Computed values

We ran SCAN on SnGe2N4 (space group I-42d) and found that its calculated width of the largest electronic gap close to E_F is 1.434 eV and its calculated occupied-unoccupied gap is 1.434 eV.
When a neutral Te vacancy (site 1 of 6) in ScSb5Se3Te6 (space group P1) (30-atom cell) is calculated with rVV10, the calculated width of the largest electronic gap close to E_F is 0.557 eV and the calculated occupied-unoccupied gap is 0.557 eV.
We ran HSE06 on a neutral As vacancy defect in AsBa2GaO (space group P-1) (30-atom supercell) and found that its calculated width of the largest electronic gap close to E_F is 0.217 eV, its calculated occupied-unoccupied gap is 0.032 eV, its net spin magnetization integrated over the cell is 1 μB and its largest on-site spin moment is 0.083 μB.
We ran HSE06 on Bi at the Te position (site 7 of 7) in Mo3STe7W (space group P1) (on 1 of 28 sublattice sites) and found that its calculated width of the largest electronic gap close to E_F is 0.571 eV, its calculated occupied-unoccupied gap is 0.394 eV, its net spin magnetization integrated over the cell is 1 μB and its largest on-site spin moment is 0.546 μB.
When a neutral S vacancy defect (site 3 of 4) in ordered Cd0.25Zn0.75S (space group Cm) (32-atom supercell) is calculated with DD-PBE0, the calculated width of the largest electronic gap close to E_F is 2.518 eV and the calculated occupied-unoccupied gap is 2.518 eV. Experiment gives Cd0.25Zn0.75S (alloy, P63mc) a band gap of 3.2 eV (film, optical absorption).
We ran PBEsol on Al3As6Ga5P2 (space group Pm) and found that its calculated width of the largest electronic gap close to E_F is 1.001 eV and its calculated occupied-unoccupied gap is 1.001 eV.
We ran GW (G₀W₀@r²SCAN) on Te at the I position in BrH2ISr2 (space group P4mm) (on 1 of 8 sublattice sites) and found that its calculated width of the largest electronic gap close to E_F is 2.994 eV and its calculated occupied-unoccupied gap is 2.018 eV.
When a neutral Zn-on-Cd antisite (site 3 of 6) in Cd6Zn2SSe7 (space group P3m1) (48-atom cell) is calculated with r²SCAN+D3(BJ)-ATM, the calculated width of the largest electronic gap close to E_F is 1.134 eV and the calculated occupied-unoccupied gap is 1.134 eV.
When N at the O position (site 3 of 3) in double perovskite HfLa2MgO6 (x_N = 4.17%) is calculated with HSE06, the calculated width of the largest electronic gap close to E_F is 3.063 eV, the calculated occupied-unoccupied gap is 2.316 eV, the net spin magnetization integrated over the cell is 1 μB and the largest on-site spin moment is 0.703 μB.
We ran HISS on calcium tungstate (space group I41/a) and found that its calculated width of the largest electronic gap close to E_F is 6.708 eV and its calculated occupied-unoccupied gap is 6.708 eV.
We ran LDA on substitutional Be (6-fold site) in α-rhombohedral boron (on 1 of 48 sublattice sites) (remark: doubtful: the moment doesn't fit the electron count, so bands are partly filled on this k-mesh) and found that its calculated width of the largest electronic gap close to E_F is 1.135 eV and its calculated occupied-unoccupied gap is 0.000 eV. Experiment gives undoped B (β-B, R-3m) a band gap of 1.5 eV.
We ran r²SCANh on P at the O position (site 3 of 3) in FInMoO4 (space group C2/m) (on 1 of 16 sublattice sites) and found that its calculated width of the largest electronic gap close to E_F is 2.188 eV, its calculated occupied-unoccupied gap is 2.188 eV, its net spin magnetization integrated over the cell is 1 μB and its largest on-site spin moment is 0.355 μB.
We ran PBEsol on CsKNaP (space group P-3m1) and found that its calculated width of the largest electronic gap close to E_F is 0.466 eV and its calculated occupied-unoccupied gap is 0.466 eV.
When F at the O position in Cl2CrH4O2 (space group C2/m) (on 1 of 6 sublattice sites) is calculated with HSE06 (remark: not the ground state; doubtful: the cell's symmetry or starting geometry may have kept it from a lower structure), the calculated width of the largest electronic gap close to E_F is 1.500 eV, the calculated occupied-unoccupied gap is 0.034 eV and the largest on-site spin moment is 3.728 μB.
We ran HSE06 on Pb4Se2Sn3Te5 (space group Cm) and found that its calculated width of the largest electronic gap close to E_F is 0.453 eV and its calculated occupied-unoccupied gap is 0.453 eV.
We ran HISS on In2MnS6Zr2 (space group C2/m) (remark: not the ground state) and found that its calculated width of the largest electronic gap close to E_F is 1.452 eV, its calculated occupied-unoccupied gap is 1.452 eV and its largest on-site spin moment is 4.604 μB.
When Re at the Ge position in stannite copper zinc germanium selenide (on 1 of 4 sublattice sites) is calculated with HSE06, the calculated width of the largest electronic gap close to E_F is 0.602 eV, the calculated occupied-unoccupied gap is 0.602 eV, the net spin magnetization integrated over the cell is 1 μB and the largest on-site spin moment is 0.593 μB. In experiments on undoped Cu2ZnGeSe4 (phase not stated), the band gap is 1.63 eV (direct).
When As2SeZn4 (space group Cmcm) is calculated with PBEsol, the calculated width of the largest electronic gap close to E_F is 0.274 eV and the calculated occupied-unoccupied gap is 0.274 eV.
We ran HSE06 on a neutral H vacancy defect in Ba2H6Os (space group Fm-3m) (36-atom supercell) and found that its calculated width of the largest electronic gap close to E_F is 1.650 eV, its calculated occupied-unoccupied gap is 1.650 eV, its net spin magnetization integrated over the cell is 1 μB and its largest on-site spin moment is 0.271 μB.
When Al4AsSb3 (space group P3m1) is calculated with HSE06, the calculated width of the largest electronic gap close to E_F is 0.996 eV and the calculated occupied-unoccupied gap is 0.996 eV.
We ran HSE06 on LiNaS (space group P4/nmm) and found that its calculated width of the largest electronic gap close to E_F is 4.213 eV and its calculated occupied-unoccupied gap is 4.213 eV.
We ran HSE06 on Te at the S position in Ag2HgSSe3Si (space group Cm) (on 1 of 4 sublattice sites) and found that its calculated width of the largest electronic gap close to E_F is 0.798 eV and its calculated occupied-unoccupied gap is 0.798 eV.
When Hg at the Zn position (site 1 of 2) in CdMg3O6Zn2 (space group Pmm2) (on 1 of 8 sublattice sites) is calculated with CAM-B3LYP, the calculated width of the largest electronic gap close to E_F is 5.443 eV and the calculated occupied-unoccupied gap is 5.443 eV.
When C12NaSc15 (space group R3) is calculated with HSE06, the calculated width of the largest electronic gap close to E_F is 0.884 eV and the calculated occupied-unoccupied gap is 0.000 eV.
We ran AM05 on Se at the Nb position in fergusonite lanthanum niobate (on 1 of 4 sublattice sites) (remark: doubtful) and found that its calculated width of the largest electronic gap close to E_F is 1.687 eV. In the lab, undoped LaNbO4 (monoclinic fergusonite, C2/c) shows a band gap of 4.35 eV (powder, UV-vis diffuse reflectance).
We ran HSE06 on tetragonal silver indium sulfide and found that its calculated width of the largest electronic gap close to E_F is 1.497 eV and its calculated occupied-unoccupied gap is 1.497 eV. When it is measured, the band gap is 1.9 eV (chalcopyrite).
When Sb at the Te position (3-fold site) in Ge2Se3Sn2Te (space group Pm) (on 1 of 4 sublattice sites) is calculated with r²SCAN+rVV10, the calculated width of the largest electronic gap close to E_F is 0.615 eV and the calculated occupied-unoccupied gap is 0.000 eV.
When Re at the Hf position in 1T-hafnium disulfide (space group P-3m1) (on 1 of 9 sublattice sites) is calculated with r²SCAN50, the calculated width of the largest electronic gap close to E_F is 4.072 eV, the calculated occupied-unoccupied gap is 4.072 eV, the net spin magnetization integrated over the cell is 3 μB and the largest on-site spin moment is 2.239 μB. When HfS2 (P-3m1) is measured, the band gap is 1.96 eV (n-type).
We ran HSE06+D3(BJ) on Bi at the Se position (site 2 of 3) in monoclinic arsenic triselenide (space group P21/c) (on 1 of 24 sublattice sites) and found that its calculated width of the largest electronic gap close to E_F is 1.010 eV, its calculated occupied-unoccupied gap is 1.010 eV, its net spin magnetization integrated over the cell is 1 μB and its largest on-site spin moment is 0.333 μB. When undoped As2Se3 (P21/c) is measured, the band gap is 1.8 eV.
We ran HSE06+D3(BJ) on Mo3S7TeW (space group Pm) and found that its calculated width of the largest electronic gap close to E_F is 1.003 eV and its calculated occupied-unoccupied gap is 1.003 eV.
We ran HISS on ordered In0.625Ga0.375As (space group P3m1) and found that its calculated width of the largest electronic gap close to E_F is 0.744 eV and its calculated occupied-unoccupied gap is 0.744 eV.
When a neutral Ga vacancy (site 2 of 2) in BaGa4O7 (space group C2/c) (24-atom cell) is calculated with r²SCAN (remark: doubtful), the calculated width of the largest electronic gap close to E_F is 2.025 eV.